First-principles data

According to revPBE, K2Mn(SO4)2·2H2O (P-1) (remark: it relaxed far from the starting structure) has a local spin moment on Mn of 4.21 μ_B.

According to BEEF-vdW, CdI2-type manganous iodide has a local spin moment on Mn of 4.50 μ_B. In the lab, MnI2 (P-3m1) shows an ordered moment of 4.6 μB (hexagonal, for Mn, neutron diffraction).

According to B3LYP, pyrite-type MnTe2 (Pa-3) has a local spin moment on Mn of 4.53 μ_B. When it is measured, the ordered moment is 5 μB (pyrite, for Mn).

At the optB86b-vdW level, Cu2Sb-type dimanganese antimonide shows a local spin moment on Mn of 3.21 μ_B. In the lab, Mn2Sb (P4/nmm) shows an ordered moment of 2.13 μB (Cu2Sb type, for Mn, site M(I)).

At the BEEF-vdW level, Mn3Si (trimanganese silicide) (Fm-3m) shows a local spin moment on Mn of 2.62 μ_B. As measured, Mn3Si (Fm-3m) has an ordered moment of 1.72 μB (for Mn, the larger of two Mn sites' moments, at a low temperature, by neutron diffraction, on a single crystal).

At the optB88-vdW level, Mn2SiO4 (Pnma) shows a local spin moment on Mn of 4.13 μ_B. As measured, it has an ordered moment of 2.56 μB (tephroite, single crystal, for Mn, 20 K, M1 site, antiferromagnetic component, in applied magnetic field, polarized neutron diffraction).

According to PBE+U, helvite (Mn4Be3Si3O12S) has a local spin moment on Mn of 4.13 μ_B.

According to hybrid DFT (HSE06), spessartine (Al2Mn3Si3O12) has a local spin moment on Mn of 4.36 μ_B.

According to revPBE+D3, α-MnS (Fm-3m) (remark: D3 may have made this false) has a local spin moment on Mn of 4.00 μ_B. Experimentally, it has an ordered moment of 5 μB (α, for Mn, 4.2 K).

According to DFT (r2SCAN), Heusler SnMnNi2 (Fm-3m) has a local spin moment on Mn of 3.85 μ_B.

According to revTPSS, MnBr2 (manganous bromide) (P-3m1) (remark: it relaxed far from the starting structure) has a local spin moment on Mn of 4.43 μ_B. In the lab, MnBr2 (P-3m1) shows an ordered moment of 5 μB (CdI2 type, for Mn).

At the MS2 level, MnPS3 (manganese thiophosphate) (C2/m) shows a local spin moment on Mn of 4.32 μ_B. In the lab, it shows an ordered moment of 4.43 μB (monoclinic layered, antiferromagnetic, for Mn, neutron powder diffraction).

At the RPBE level, chalcopyrite manganese germanium phosphide shows a local spin moment on Mn of 3.65 μ_B.

According to DFT (LDA), Bi2MnTe4 (manganese bismuth telluride) (R-3m) has a local spin moment on Mn of 3.99 μ_B. Measurements on it find an ordered moment of 4.04 μB (for Mn, 10 K, neutron powder diffraction).

According to PBE+D3, FeB-type manganese monoboride has a local spin moment on Mn of 1.75 μ_B.

At the vdW-DF-cx level, AlMnCu2 Heusler alloy shows a local spin moment on Mn of 3.30 μ_B. Measurements on it find an ordered moment of 4 μB (Heusler, for Mn).

At the vdW-DF-cx level, Mn3B4 (Immm) shows a local spin moment on Mn of 1.60 μ_B. When Mn3B4 (Immm) is measured, the ordered moment is 2.92 μB (orthorhombic, for Mn, 4.2 K, Mn I site).

According to r2SCAN+rVV10, CsMnBr3 (caesium manganese bromide) (P6_3/mmc) has a local spin moment on Mn of 4.46 μ_B. Experimentally, it has an ordered moment of 3.5 μB (CsNiCl3 type, for Mn, 4.5 K).

At the AM05 level, spinel MnCr2S4 (Fd-3m) shows a local spin moment on Mn of 3.70 μ_B and a local spin moment on Cr of 2.45 μ_B. When it is measured, the ordered moment is 4.7 μB (powder, for Mn, 4.2 K, neutron diffraction) and the ordered moment is 3 μB (powder, for Cr, 4.2 K, neutron diffraction).

According to optB88-vdW, hübnerite (manganese tungsten oxide) has a local spin moment on Mn of 3.92 μ_B. Experiment gives it an ordered moment of 4.5 μB (wolframite, monoclinic P2/c, for Mn, 9 K, neutron diffraction).

At the vdW-DF2 level, monoclinic perovskite bismuth manganese trioxide (C2/c) shows a local spin moment on Mn of 3.29 μ_B. Experiment gives BiMnO3 (monoclinic perovskite, C2) an ordered moment of 3.2 μB (for Mn, 20 K, neutron powder diffraction).

According to PBE+U, columbite manganese(II) niobate has a local spin moment on Mn of 4.24 μ_B.

According to revPBE, Heusler Ru2MnGa (Fm-3m) has a local spin moment on Mn of 2.65 μ_B.

At the BEEF-vdW level, hexagonal Mn5Si3 (P6_3/mcm) shows a local spin moment on Mn of 2.86 μ_B. Experiment gives it an ordered moment of 2.3 μB (for Mn, the largest of the sites' moments).

At the optB86b-vdW level, SnMn3 (P6_3/mmc) shows a local spin moment on Mn of 2.44 μ_B. Experimentally, it has an ordered moment of 2.54 μB (single crystal, for Mn, single-crystal neutron diffraction at 300 K).

At the B3LYP level, Mn2BaSb2 (I4/mmm) shows a local spin moment on Mn of 4.33 μ_B. Experimentally, Mn2BaSb2 (I4/mmm) has an ordered moment of 3.83 μB (for Mn, at 6 K, by neutron diffraction, on a single crystal).

At the PBE0 level, orthorhombic perovskite sodium trifluoromanganate shows a local spin moment on Mn of 4.26 μ_B.

At the DFT (r2SCAN) level, MnCu6La4S10 (P-1) shows a local spin moment on Mn of 4.34 μ_B.

According to r2SCANh, LuMnO3 (lutetium manganite) (P6_3cm) has a local spin moment on Mn of 3.22 μ_B. Measurements on LuMnO3 (P63cm) find an ordered moment of 3.7 μB (hexagonal, for Mn, 4.2 K).

At the B3LYP level, MnPSe3 (manganese selenophosphate) (R-3) (remark: it relaxed far from the starting structure) shows a local spin moment on Mn of 4.50 μ_B. In experiments on MnPSe3 (R-3), the ordered moment is 4.67 μB (for Mn, give or take 0.15, at 15 K, by neutron total scattering, on a powder).

According to vdW-DF2, Heusler MnRu2Ge has a local spin moment on Mn of 3.07 μ_B. Experimentally, MnRu2Ge (Fm-3m) has an ordered moment of 3.8 μB (for Mn, neutron diffraction).

According to PBE+U, rutile manganous fluoride has a local spin moment on Mn of 4.28 μ_B. As measured, it has an ordered moment of 5 μB (rutile, for Mn).